Simulation summary

| crystal | space group | theory | volume [Å³ per atom] | experiment |
|---|---|---|---|---|
| TcCl4 | I4/mmm | r2SCAN+rVV10 | 23.5 | TcCl4 (Pbca): volume = 24.69 Å³/atom (diffraction) |
| CsBe2As2 | I4/mmm | r2SCAN+rVV10 | 21.2 | - |
| Ni2VO4 | P2/m | r2SCAN+rVV10 | 9.6 | - |
| Sr3Al2Sn2 | Immm | DFT (r2SCAN) | 31.9 | volume = 31.21 Å³/atom (diffraction) |
| Fe3(H2PO4)(PO4)(OH)5·H2O | Cm | r2SCAN+U+rVV10 | 9.2 | - |
| PtGeS | Pca2_1 | DFT (r2SCAN) | 17.1 | - |
| Cs7Ni2Cl11 | C2/m | r2SCAN+U | 32.9 | - |
| RaHfBr6 | R-3 | r2SCAN+rVV10 | 31.3 | - |
| Pt2SBr2 | I-4m2 | HSE06+D3 | 21.1 | - |
| (C3N3Cl3)(Cl2)2 | Cm | r2SCAN+D4 | 20.2 | - |
| CsCaScTe3 | Cmcm | DFT-PBE | 40.0 | - |
| NaLiGa2Te4 | I-4 | DFT (r2SCAN) | 32.4 | - |